PET-MAD-S 1.6 (machine-learned potential) run on Heusler Fe2GaV, -1.5% isotropic strain within the (001) plane finished: strain energy Es = 7.832 meV/atom, direction-averaged in-plane stress σip (positive for tension) = -7.480 GPa
DFT-PBEsol run on AuInBi [P63mc] (remark: without LO-TO splitting) finished: highest optical phonon frequency at Γ = 124 cm^-1
DFT-r2SCAN run on Ta3NbRh4In2 [Amm2] finished: crystal density = 12.54 g/cm3, avg. NN distance rNN = 2.710 angstrom, lattice parameter a = 4.453 angstrom, cell parameter along the b axis = 4.454 angstrom, cell parameter along the c axis = 17.05 angstrom, average distance between Ta and its 14 nearest neighbours = 2.959 angstrom
DFT-r2SCAN run on manganese fluorotitanate (MnTiF6) [Fm-3m], +1% strain applied along the [111] axis finished: largest local magnetic moment (spin contribution) = 4.406 Bohr magnetons, strain energy Es = 0.202 meV/atom, uniaxial stress (tension positive) = 0.420 GPa
DFT-r2SCAN run on potassium metatantalate (KTaO3) [Pm-3m], uniaxially strained by +2% along [111], zero transverse strain (remark: without LO-TO splitting) finished: highest optical phonon frequency at Γ = 519 cm^-1; vs experiment: unstrained KTaO3 (Pm-3m): highest zone-centre phonon = 543 cm⁻¹ (powder, 300 K, infrared reflectivity)
TM run on RbK2NaBr4 [P2/m] finished: volume = 34.0 Å3/atom
DFT-HSE06 run on Ag2MgSnCl6 [R3] finished: ΘD (elastic) = 177.4 K
DFT-r2SCAN run on rhombohedral germanium(II) telluride, +1% isotropic strain within the (0001) plane finished: volume = 28.2 Å3/atom; vs experiment: unstrained GeTe (Fm-3m): volume = 27.27 Å³/atom (diffraction)
DFT-r2SCAN run on SrIrAl4Si2 [P4/mmm] finished: volume = 18.5 Å3/atom
r2SCAN+D3(BJ)-ATM run on Ti2Ge5C7 [R3m] finished: calculated direct gap Eg,dir = 1.730 eV
DFT-HSE06 run on monoclinic zirconium(IV) molybdate [C2/c], -1.5% strain applied along the [001] axis finished: calculated VBM–CBM gap = 4.35 eV
DFT-PBEsol run on zinc-blende AlP [F-43m], +1% uniaxial strain along [110] finished: calculated VBM–CBM gap = 1.39 eV; vs experiment: unstrained AlP (zincblende, F-43m): band gap = 2.45 eV (298 K, indirect)
PET-OMat-S (machine-learned potential) run on SrAu2P [I-4m2] finished: GH = 24.73 GPa, E_VRH = 66.19 GPa, elastic constant C11 = 136.2 GPa, elastic constant C12 = 32.79 GPa, elastic constant C13 = 41.48 GPa, elastic constant C33 = 111.4 GPa
DFT-HSE06 run on Bi2Si2O7 [C2/m] finished: calculated direct gap Eg,dir = 3.540 eV
DFT-PBEsol run on Ba2FeO3 [Immm] finished: volume = 16.4 Å3/atom
DFT-PBEsol run on ZrTaSi2 [Pmc21] finished: calculated VBM–CBM gap = 0.00 eV
PET-MAD-S 1.6 (machine-learned potential) run on Hg7Se3Te4 [R3m] finished: volume = 33.0 Å3/atom
PET-OMAD-S (machine-learned potential) run on Nb4VCrC2N4 [Cm], +1.5% isotropic strain within the (100) plane finished: volume = 10.3 Å3/atom
DFT-PBEsol run on Au2ZrP2 [P-3m1] finished: formation energy = -0.45 eV atom⁻¹
PET-OMAD-S (machine-learned potential) run on La2YGa [P4/mmm] finished: volume = 27.1 Å3/atom
SevenNet-0 (machine-learned potential) run on ordered In0.5Al0.5N [Pmc21], -0.8% isotropic strain within the (010) plane finished: strain energy Es = 1.539 meV/atom, direction-averaged in-plane stress σip (positive for tension) = -2.361 GPa
DFT-PBEsol run on Rh4Ni [I4/m], at p = 2.5 GPa finished: lowest zone-center optical phonon frequency (negative if imaginary) = 165.6 cm^-1
PBEsol+SOC run on InZn [Fd-3m] (remark: doubtful) finished: average electron speed at the Fermi level = 12.56 10⁵ m/s
DFT-r2SCAN run on silver(I) dicyanamide (AgC2N3) [Pnma] finished: volume = 14.7 Å3/atom; vs experiment: volume = 14.53 Å³/atom (diffraction)
OFR2 run on ordered Sc0.5Al0.5N [P3m1], +2% isotropic strain within the (11-20) plane finished: volume = 12.6 Å3/atom
DFT-r2SCAN run on ordered ScTe0.5S0.5 [R3m], +2% biaxial strain parallel to (11-20), zero out-of-plane strain (remark: doubtful: the average over energy may be far from the value at the Fermi level itself, and can even change the other way) finished: electronic DOS in a window of about ±0.2 eV centered on the Fermi energy = 0.238 states/eV per atom
rigid-ion Morse (force field) run on Ca3ZnO4 [Pm-3m] finished: bulk elastic modulus = 125 GPa
DFT-r2SCAN run on Fr4AgBr3 [Cmmm] (remark: doubtful) finished: mh* (harmonic average over directions) = 1.668 m_e
DFT-r2SCAN run on Ti2Ga3N5 [Imm2] finished: electronic DOS in a window of about ±0.2 eV centered on the Fermi energy = 0.280 states/eV per atom, GH = 85.40 GPa, E_VRH = 223.6 GPa, Poisson's ratio (Voigt–Reuss–Hill average) = 0.309, polycrystalline P-wave velocity = 7.629 km/s, transverse sound velocity vt of the polycrystalline aggregate = 4.008 km/s
DFT-PBEsol run on KZrF5 [Immm], -1.5% isotropic strain within the (001) plane (remark: without LO-TO splitting) finished: highest optical phonon frequency at Γ = 592 cm^-1
DFT-PBEsol run on Be4SO3 [Amm2] finished: mh* (harmonic average over directions) = 0.503 m_e, GH = 84.76 GPa, E_VRH = 214.5 GPa, highest phonon frequency at q = 0 for the cell used in the calculation = 901.2 cm^-1, mixing energy relative to BeO and BeS in the P42/mnm structure = 233.5 meV/atom, Poisson's ratio (Voigt–Reuss–Hill average) = 0.265
DFT-PBEsol run on LaInAl3 [I4mm] finished: volume = 22.1 Å3/atom